Task: estimate the HSE12 result for TiIrRhAl in I-4m2 (remark: without LO-TO splitting).
Answer: highest Γ-point phonon frequency 346 cm⁻¹

Task: estimate the PET-OMat-S (machine-learned potential) result for Nb4AlGeC2 in P-6m2 (remark: without LO-TO splitting).
Answer: highest Γ-point phonon frequency 623 cm⁻¹

Q: What does r²SCAN give for Cu2SnS3 (dicopper tin trisulfide) in Imm2 (remark: without LO-TO splitting)?
A: The highest Γ-point phonon frequency is 350 cm⁻¹.

Task: estimate the r²SCAN result for SnGe8C in R3m (remark: doubtful: the cell may not be fully relaxed; without LO-TO splitting).
Answer: highest Γ-point phonon frequency 625 cm⁻¹

Task: estimate the PET-OMat-S (machine-learned potential) result for SnGe3SSe3 in R3m (remark: without LO-TO splitting).
Answer: highest Γ-point phonon frequency 237 cm⁻¹

Task: estimate the HSE result for NiAlGe in F-43m (uniaxial strain ε = +0.8% along [110]) (remark: without LO-TO splitting).
Answer: highest Γ-point phonon frequency 293 cm⁻¹

Q: What does GGA-PBEsol give for SrAg2Se2 in P-3m1 (remark: without LO-TO splitting)?
A: The highest Γ-point phonon frequency is 166 cm⁻¹.

Q: What does CHGNet 0.3.0 (machine-learned potential) give for InGa3As4 in I-42m (at a pressure of 1.5 GPa) (remark: without LO-TO splitting)?
A: The highest Γ-point phonon frequency is 163 cm⁻¹.

Task: estimate the r2SCAN+D3(BJ) result for As4Se3 (tetraarsenic triselenide) in R-3m (at a pressure of 4.5 GPa) (remark: without LO-TO splitting).
Answer: highest Γ-point phonon frequency 281 cm⁻¹

Q: What does GGA-PBEsol give for CaNiPN in P4/nmm (remark: without LO-TO splitting)?
A: The highest Γ-point phonon frequency is 970 cm⁻¹.

Q: What does r²SCAN give for Li3In in Fm-3m (at a pressure of 3 GPa) (remark: without LO-TO splitting)?
A: The highest Γ-point phonon frequency is 394 cm⁻¹.

Q: What does HSE give for Mg2Zn3Se4Te in R3m (remark: without LO-TO splitting)?
A: The highest Γ-point phonon frequency is 336 cm⁻¹.

Q: What does r²SCAN give for CN in Pnnm (remark: without LO-TO splitting)?
A: The highest Γ-point phonon frequency is 1351 cm⁻¹.
Experimentally, CN (Pbca) has a highest zone-centre phonon of 2340 cm⁻¹ (20 K, Raman spectroscopy).

Q: What does r²SCAN give for FeIrCu2 in P4mm (remark: not the ground state; without LO-TO splitting)?
A: The highest Γ-point phonon frequency is 261 cm⁻¹.

Q: What does HSE give for Ba2SrNa in F-43m (remark: without LO-TO splitting)?
A: The highest Γ-point phonon frequency is 94 cm⁻¹.

Q: What does SevenNet-l3i5 (machine-learned potential) give for Co4N in Pm-3m (+2.4% biaxial strain in the (001) plane, other dimensions held) (remark: without LO-TO splitting)?
A: The highest Γ-point phonon frequency is 410 cm⁻¹.

Q: What does PET-OMAD-S (machine-learned potential) give for Y2ScInN4 in I4/mmm (remark: without LO-TO splitting)?
A: The highest Γ-point phonon frequency is 523 cm⁻¹.

Task: estimate the PET-MAD-S 1.6 (machine-learned potential) result for Zr2Ir in I4/mcm (remark: without LO-TO splitting).
Answer: highest Γ-point phonon frequency 193 cm⁻¹

Task: estimate the GGA-PBEsol result for wurtzite cadmium(II) sulfide (remark: without LO-TO splitting).
Answer: highest Γ-point phonon frequency 296 cm⁻¹
Experimentally, CdS (F-43m) has a highest zone-centre phonon of 246 cm⁻¹ (film, 4.1 nm, 100 K, in situ resonant Raman).

Task: estimate the r2SCAN+rVV10 result for Ga2AlB2N5 in Imm2 (at a pressure of 2 GPa) (remark: without LO-TO splitting).
Answer: highest Γ-point phonon frequency 1019 cm⁻¹

Task: estimate the rVV10 result for SnC2O4 (tin oxalate) in C2/c (remark: without LO-TO splitting).
Answer: highest Γ-point phonon frequency 1550 cm⁻¹

Task: estimate the PET-OMAD-S (machine-learned potential) result for SnGe5Se5Te in P3m1 (at 0.5 GPa) (remark: without LO-TO splitting).
Answer: highest Γ-point phonon frequency 193 cm⁻¹

Task: estimate the r²SCAN result for LaPdCuZn in R3m (remark: without LO-TO splitting).
Answer: highest Γ-point phonon frequency 198 cm⁻¹

Task: estimate the r²SCAN result for Ba2AlTaO6 (barium aluminum tantalate) in Fm-3m (uniaxial strain ε = +1.5% along [001]) (remark: without LO-TO splitting).
Answer: highest Γ-point phonon frequency 781 cm⁻¹